{"compound": "CaAl2Po4", "space_group": "I422, #97", "method": "DFT-PBEsol", "volume [Å³ per atom]": 33}
{"compound": "CdGeN2", "space_group": "Pna2_1, #33", "method": "DFT-r2SCAN", "volume [Å³ per atom]": 13}
{"compound": "RhPt4", "space_group": "I4/m, #87", "method": "SevenNet-l3i5 (machine-learned potential)", "volume [Å³ per atom]": 15}
{"compound": "GaCl", "space_group": "C2/m, #12", "method": "PET-OMAD-S+D3(BJ) (machine-learned potential)", "volume [Å³ per atom]": 25}
{"compound": "1T-SnS2", "method": "rev-vdW-DF2", "volume [Å³ per atom]": 23}
{"compound": "CoPTe", "space_group": "Pmn2_1, #31", "method": "DFT-r2SCAN", "volume [Å³ per atom]": 17}
{"compound": "Ir3Rh3Pt", "space_group": "R-3", "method": "MACE-MPA-0 (machine-learned potential)", "volume [Å³ per atom]": 14}
{"compound": "Ba2HgPSb", "space_group": "P2_1/m, #11", "method": "DFT-HSE06", "volume [Å³ per atom]": 36}
{"compound": "CdSr3CaO5", "space_group": "Cm, #8", "method": "DFT-r2SCAN", "volume [Å³ per atom]": 16}
{"compound": "Pt7Ag2", "space_group": "P-31m, #162", "method": "PET-MAD-S 1.6 (machine-learned potential)", "volume [Å³ per atom]": 16}
{"compound": "K2AuIBr4", "space_group": "C2/m, #12", "method": "DFT-HSE06", "volume [Å³ per atom]": 37}
{"compound": "Nb5Sn", "space_group": "Cmmm, #65", "method": "DFT-r2SCAN", "volume [Å³ per atom]": 19}
{"compound": "Cd3Zn3S4Se2", "space_group": "C2", "method": "DFT-HSE06", "volume [Å³ per atom]": 24}
{"compound": "CsBF4", "space_group": "Pnma", "method": "DFT-r2SCAN", "volume [Å³ per atom]": 18, "observed": "volume = 18.14 Å³/atom (diffraction)"}
{"compound": "Al5In3Sb4As4", "space_group": "Cm, #8", "method": "HISS+SOC", "volume [Å³ per atom]": 28}
{"compound": "ordered Al0.25In0.75As", "space_group": "P-43m, #215", "method": "DFT-PBEsol", "volume [Å³ per atom]": 27}
{"compound": "LuScNi2Ga4", "space_group": "Amm2", "method": "r²SCAN+rVV10", "volume [Å³ per atom]": 16}
{"compound": "La4YSn3", "space_group": "I4/mcm, #140", "method": "DFT-PBEsol", "volume [Å³ per atom]": 30}
{"compound": "ordered Ta0.75Nb0.25P", "space_group": "Imm2, #44", "method": "DFT-PBEsol", "volume [Å³ per atom]": 15}
{"compound": "Ti3Co2Al", "space_group": "P4/mmm, #123", "method": "MACE-MPA-0 (machine-learned potential)", "volume [Å³ per atom]": 14}
{"compound": "Ga3Al2P4Sb", "space_group": "Cm, #8", "method": "PET-MAD-S 1.6 (machine-learned potential)", "volume [Å³ per atom]": 22}
{"compound": "Sr2PbZr3F18", "space_group": "Immm, #71", "method": "DFT-r2SCAN", "volume [Å³ per atom]": 22}
{"compound": "TiAg4Al", "space_group": "Cmmm", "method": "DFT-r2SCAN", "volume [Å³ per atom]": 17}
{"compound": "PbSe", "space_group": "C2/m, #12", "method": "rev-vdW-DF2", "volume [Å³ per atom]": 33, "observed": "PbSe (Fm-3m): volume = 28.45 Å³/atom (120 K, diffraction)"}
{"compound": "HfCuGeSi", "space_group": "P4/nmm, #129", "method": "DFT-r2SCAN", "volume [Å³ per atom]": 16}
{"compound": "As2Se3", "space_group": "Pnma", "method": "DFT-HSE06", "volume [Å³ per atom]": 27, "observed": "As2Se3 (P21/c): volume = 25.93 Å³/atom (diffraction)"}
{"compound": "zircon-type ScVO4", "space_group": "I4_1/amd, #141", "method": "AM05", "volume [Å³ per atom]": 12, "observed": "volume = 11.72 Å³/atom (diffraction)"}
{"compound": "CsRb3TeSSe4", "space_group": "Cm, #8", "method": "DFT-PBEsol", "volume [Å³ per atom]": 34}
{"compound": "Ti2Cr2C3", "space_group": "R-3m, #166", "method": "DFT-r2SCAN", "volume [Å³ per atom]": 10}
{"compound": "TaMo2B2", "space_group": "P4/mbm, #127", "method": "PET-MAD-S 1.6 (machine-learned potential)", "volume [Å³ per atom]": 12}
{"compound": "Ti2MoAu", "space_group": "Fm-3m, #225", "method": "DFT-PBEsol", "volume [Å³ per atom]": 16}
{"compound": "CaMgTi2O6", "space_group": "Pmn2_1, #31", "method": "MACE-MPA-0 (machine-learned potential)", "volume [Å³ per atom]": 11}